Calculated properties

GGA-PBEsol gives tetragonal Ru₂MoTi (#123) a ΔHf of -0.27 eV/atom.
GGA-PBEsol gives Co2Pd (P4/mmm) a ΔHf of 0.83 eV/atom.
GGA-PBE predicts that orthorhombic SnSSe (#24) has a ΔHf of -0.31 eV/atom.
r2SCAN meta-GGA gives rhombohedral Pb₂SSe (#166) a ΔHf of -0.68 eV/atom.
r2SCAN meta-GGA gives tetragonal In₂LuLaO₆ (#121) a ΔHf of -2.59 eV/atom.
When Ba2Si (Pnma) is measured, the formation enthalpy is -107 kJ/mol, or -0.371 eV/atom (powder, Knudsen effusion vapour pressures). GGA-PBE predicts that orthorhombic Ba₂Si (#62) has a ΔHf of -0.31 eV/atom.
GGA-PBE gives orthorhombic NiYGe (#62) a ΔHf of -0.81 eV/atom.
GGA-PBE gives PtPdSi (I-4m2) a ΔHf of -0.66 eV/atom.